First-principles data

GGA-PBEsol gives NiLaO6Br (P312, No. 149) (spins 120° spiral) a net magnetization of 0.0 μB/atom.
r²SCAN gives Ni4PtFe (C2/m, No. 12) (+1.8% shear strain between [001] and [010]) a net magnetization of 1.0 μB/atom.
r²SCAN predicts that Al2Co5Fe (I4/mmm, No. 139) has a net magnetization of 1.3 μB/atom.
r²SCAN gives SrVCoP2 (I-4m2) a net magnetization of 0.4 μB/atom.
r²SCAN predicts that NiPd4Co5 (P3m1, No. 156) (+2% uniaxial strain along [1-100]) has a net magnetization of 1.2 μB/atom.
HSE gives Ti17O47 (P2/m, No. 10) a net magnetization of 0.4 μB/atom.
r²SCAN0 gives NiAlNa2O4 (P2/m, No. 10) (remark: not the ground state) a net magnetization of 0.0 μB/atom.
GGA-PBEsol predicts that Tl2Fe3Ti (P4/mmm, No. 123) has a net magnetization of 1.0 μB/atom.
GGA-PBEsol predicts that CdNi3 (I4/mmm, No. 139) has a net magnetization of 0.2 μB/atom.
HSE gives Al8Fe4Zr (I4/mmm, No. 139) (at 5 GPa) a net magnetization of 0.6 μB/atom.
LDA predicts that PtPu (Pm-3m, No. 221) has a net magnetization of 2.6 μB/atom. Experimentally, PtPu (Cmcm) has a saturation moment per atom of 0.11 μB (magnetisation).
r²SCAN predicts that Ba3Ni2O6 (I4/mmm) has a net magnetization of 0.2 μB/atom.
HSE gives Ca2MgCo2 (Immm) (on the lattice of Ca2MgRh2) a net magnetization of 0.6 μB/atom.
r²SCAN-L gives Al3Co4Ti2 (P-3m1, No. 164) a net magnetization of 0.4 μB/atom.
PBEsol+SOC predicts that PtRhMnTa (Pmmm, No. 47) (spins parallel) has a net magnetization of 0.5 μB/atom.
LDA (VWN) predicts that InAu2Ti (P4/mmm, No. 123) has a net magnetization of 0.1 μB/atom.
rSCAN predicts that HfCrRuAl (F-43m) has a net magnetization of 0.8 μB/atom.
BEEF-vdW predicts that Ni3Fe2Co2 (Cm, No. 8) (on the lattice of Co2Pd2Ni3) has a net magnetization of 1.5 μB/atom.
GGA-PBEsol gives Ta4FeIr3 (I4/mmm) (on the lattice of Hf4FeIr3) a net magnetization of 0.2 μB/atom.
GGA-PBEsol gives CoNi5Cu10 (Cmmm) a net magnetization of 0.2 μB/atom.
MS1 gives Ga4Fe2Sc (I4/mmm, No. 139) a net magnetization of 0.5 μB/atom.
OFR2 gives AlPt6Cr (P4/mmm, No. 123) a net magnetization of 0.3 μB/atom.
GGA-PBEsol gives Ag3Co4 (R-3m, No. 166) a net magnetization of 1.0 μB/atom.
GGA-PBEsol gives Co6Ti4ScMg (I4/mmm, No. 139) (at 5 GPa) a net magnetization of 0.1 μB/atom.
HSE predicts that MnRb2Br4 (Fmmm, No. 69) (-2% uniaxial strain along [001]) has a net magnetization of 0.0 μB/atom.
HLE17 predicts that NpGa6 (P4/mmm) has a net magnetization of 0.0 μB/atom.
AM05 gives RuPt6Ni (P4/mmm) a net magnetization of 0.1 μB/atom.
PBEsol+D3(BJ)-ATM predicts that UMo6S8 (R-3) (+3% biaxial strain in the (10-10) plane, other dimensions held) has a net magnetization of 0.1 μB/atom.
HSE gives CoLaBa2O6 (Fm-3m, No. 225) (+1% biaxial strain in the (001) plane) a net magnetization of 0.2 μB/atom.
r²SCAN0 gives cubic double perovskite TaCrSr2O6 (spins ferromagnetic) a net magnetization of 0.3 μB/atom.
LAK predicts that pyrochlore V2Lu2O7 (at 8 GPa) has a net magnetization of 0.2 μB/atom. Measurements on V2Lu2O7 (Fd-3m) find a net moment of 0.176 μB/atom (at 5 K, by magnetisation measurements, on a polycrystal).
GGA-PBEsol gives WUB4 (Cmmm, No. 65) (remark: doubtful) a net magnetization of 0.1 μB/atom.